First-principles data

| Compound | Symmetry | System | Functional | Remark | Result | measured |
|---|---|---|---|---|---|---|
| KLaTe2 | R-3m | - | LDA | - | volume 36.2 Å³/atom | volume = 38.36 Å³/atom (diffraction) |
| 1T-PtSe2 | P-3m1 | - | PBE+D3(BJ) | - | volume 19.8 Å³/atom | volume = 20.18 Å³/atom (diffraction) |
| GaAl2AsSb2 | Imm2 | - | HSE06@PBE | - | calculated smallest direct gap 1.201 eV | - |
| ordered W0.5Mo0.5SSe | P-6m2 | - | PET-MAD-S 1.6+D3(BJ) (machine-learned potential) | - | shear modulus (Hill average) 44.11 GPa; Young's modulus (Hill average) 106.3 GPa; elastic constant C11 221.2 GPa; elastic constant C12 61.03 GPa; elastic constant C13 12.05 GPa; elastic constant C33 57.29 GPa | - |
| InGa3S4 | P3m1 | - | PET-OMAD-S+D3(BJ) (machine-learned potential) | without LO-TO splitting | highest zone-center phonon 351 cm-1 | - |
| ordered ZrGe0.5Si0.5O4 | I-4 | -1% isotropic strain within the (001) plane | CHGNet 0.3.0 (machine-learned potential) | - | energy relative to the unstrained cell 2.169 meV/atom; mean in-plane stress, positive in tension -3.425 GPa | - |
| m-HfO2 | - | - | GGA-PBEsol | - | lattice constant a 5.078 Å; lattice constant b 5.157 Å; lattice constant c 5.246 Å; density 10.32 g/cm³; β of the conventional cell 99.65 ° | a = 5.116, b = 5.172, c = 5.295 Å (on the paper's own axes), density = 10.108 g/cm³ (monoclinic, baddeleyite type, 298 K, X-ray density) |
| NaLiNb2O6 | R3 | +3.6% biaxial strain in the (0001) plane | GGA-PBEsol | - | volume 12.0 Å³/atom | - |
| CrS2 | I-42d | - | rev-vdW-DF2 | - | lattice constant c 9.809 Å | - |
| ordered HfS0.5Se0.5Te | P3m1 | 20% unlike-species pairs, P3m1 ordering | PBE+D3(BJ) | - | lattice constant a 3.769 Å; lattice constant c 12.61 Å; density 7.743 g/cm³; mean distance to the nearest neighbour 2.689 Å | - |
| wurtzite Si0.5Ge0.5 | P63mc | - | LDA | - | bulk modulus 86 GPa | - |
| Ru3Ir | Imm2 | +1.6% biaxial strain in the (100) plane | GGA-PBE | - | volume 14.2 Å³/atom | - |
| SbVC2 | - | sheet | PET-MAD-S 1.6 (machine-learned potential) | - | lowest optical phonon at the zone centre (negative if imaginary) 100.4 cm⁻¹ | - |
| Co7Cu | C2/m | -0.5% uniaxial strain parallel to [001] | GGA-PBEsol | - | magnetic moment 1.42 μB/atom | - |
| MoSeS | C2/m | -2% isotropic strain within the (100) plane | SevenNet-0+D3(BJ) (machine-learned potential) | - | volume 18.3 Å³/atom | - |
| Hf2RuNiSi2 | R-3m | - | GGA-PBE | doubtful: it includes the strain energy of another functional's geometry | formation energy -0.31 eV/atom | - |
| CoPd3Ge2Si2 | Pm | at 9 GPa | rSCAN | - | density of states within about 0.2 eV of the Fermi level 0.266 states/eV per atom | - |
| Cd2SSe | Cm | +1% biaxial strain in the (100) plane | GGA-PBE | - | longest distance from Se to its first shell of neighbours 2.686 Å; strain normal to the (100) plane -1.138 % | - |
| β-H2CoO2 | - | - | r²SCAN+rVV10 | - | density of states within about 0.2 eV of the Fermi level 1.021 states/eV per atom; spin polarisation near the Fermi level -100 %; largest spin moment on one atom 2.706 μB | - |
| ScCl3 | - | sheet, cell parameters taken from FeCl3 | r²SCAN | - | ionization potential 8.41 eV | - |
| LuSF | R-3m | - | HSE06@PBE | - | calculated smallest direct gap 4.367 eV | - |
| ordered Mg0.5Zn0.5O | R-3m | biaxially strained by -2.4% in the (0001) plane, cell otherwise fixed | PBE0@PBE | - | calculated smallest direct gap 5.607 eV | Mg0.5Zn0.5O (alloy, P63mc): band gap = 4.5 eV (film) |
| NaAsSSe | R3m | - | GGA-PBE | - | electron effective mass 0.18 m_e | - |
| ordered Zr0.5Ti0.5O2 | I-4m2 | - | GW (G0W0 from PBE) | - | calculated band gap 3.74 eV | Zr0.5Ti0.5O2 (alloy, Pbcn): band gap = 3.65 eV (diffuse reflectance at room temperature) |